Simulation summary

According to MACE-MPA-0 (machine-learned potential), tetragonal Cu2MnPtS4 [I-42m] has a bulk modulus of 69 GPa.

At the MACE-MPA-0+D3(BJ) (machine-learned potential) level, triclinic AsNbO4 [P-1] shows a bulk modulus of 50 GPa.

At the SevenNet-0 (machine-learned potential) level, rhombohedral YSc4N5 [R-3m] shows a bulk modulus of 190 GPa.

According to DFT (PBEsol), rhombohedral ordered In0.5Sc0.5N [R3m] has a bulk modulus of 142 GPa.

At the DFT (PBEsol) level, spinel Sn2SiN4 shows a bulk modulus of 218 GPa.

According to DFT (PBEsol), orthorhombic ordered ZnSe0.25Te0.75 [Pmm2] has a bulk modulus of 53 GPa.

At the MACE-MPA-0 (machine-learned potential) level, CaHfB4C4 [P4/m] shows a bulk modulus of 212 GPa.

At the PBE+D3(BJ) level, rhombohedral ordered In0.5Ga0.5S [R3m] shows a bulk modulus of 32 GPa.

At the PET-OMAD-S (machine-learned potential) level, monoclinic GeSSe [C2] (C2 order) shows a bulk modulus of 17 GPa.

According to MACE-MPA-0 (machine-learned potential), CoCu [P63/mmc] has a bulk modulus of 170 GPa.

At the DFT (r2SCAN) level, tetragonal ordered Sc0.75Ga0.25N [P4/mmm] (on the lattice of Sc3InN4) shows a bulk modulus of 159 GPa.

According to Stillinger-Weber (force field), monoclinic ordered Cd0.6Hg0.2Zn0.2Te [Cm] has a bulk modulus of 45 GPa.

According to DFT (PBE), trigonal K2SnF6 [P-3m1] has a bulk modulus of 24 GPa.

At the DFT (r2SCAN) level, cubic LiRhAl2 [Fm-3m] shows a bulk modulus of 130 GPa.

Experimentally, NbAs (tetragonal, I41md) has a bulk modulus of 180 GPa (high-pressure XRD). According to DFT (PBEsol), NbAs [I41md] (on the lattice of NbP) has a bulk modulus of 268 GPa.

According to SevenNet-0 (machine-learned potential), Zr3PtSi4 [Pm] has a bulk modulus of 123 GPa.

According to PET-OMAD-S (machine-learned potential), monoclinic IrPtGeSi [Pm] has a bulk modulus of 185 GPa.

According to DFT (PBE), cubic CaSi2 [P4_332] (on the lattice of SrSi2) has a bulk modulus of 43 GPa.

At the MACE-MPA-0 (machine-learned potential) level, orthorhombic ordered Ta0.4Nb0.6C [Immm] shows a bulk modulus of 356 GPa.

At the DFT (PBE) level, hexagonal InGa2N3 [P6_3mc] shows a bulk modulus of 148 GPa.

According to SevenNet-l3i5 (machine-learned potential), tetragonal InNi3 [I4/mmm] has a bulk modulus of 152 GPa.

At the PET-MAD-S 1.6 (machine-learned potential) level, orthorhombic NbMo4 [Fmmm] shows a bulk modulus of 166 GPa.

At the DFT (PBEsol) level, monoclinic B6N5P [Cm] shows a bulk modulus of 316 GPa.

According to MACE-MPA-0 (machine-learned potential), YScSi2O7 [C2/m] (C2 order with 67% unlike pairs) has a bulk modulus of 140 GPa.

According to MACE-MPA-0 (machine-learned potential), rhombohedral YAl3O6 [R3] has a bulk modulus of 184 GPa.

According to MACE-MPA-0 (machine-learned potential), Lu2GaAlO6 [C2/m] has a bulk modulus of 177 GPa.

When SrTiO3 (Pm-3m) is measured, the bulk modulus is 174 GPa. At the MACE-MPA-0 (machine-learned potential) level, cubic SrTiO3 (started as Pm-3m) shows a bulk modulus of 174 GPa.

According to MACE-MPA-0 (machine-learned potential), tetragonal LiBiTi2O6 [P4/mmm] has a bulk modulus of 169 GPa.

At the PET-MAD-S 1.6+D3(BJ) (machine-learned potential) level, rhombohedral NaGaSTe [R3m] shows a bulk modulus of 29 GPa.

When SiO2 (P42/mnm) is measured, the bulk modulus is 302 GPa (rutile-type (stishovite), ultrasonic interferometry). According to DFT (PBE), rutile-type SiO2 has a bulk modulus of 268 GPa.

According to DFT (PBEsol), cubic Fe3RhN [Pm-3m] (remark: doubtful) has a bulk modulus of 202 GPa.

Measurements on TiN (Fm-3m) find a bulk modulus of 292 GPa. At the optB88-vdW level, rocksalt TiN shows a bulk modulus of 283 GPa.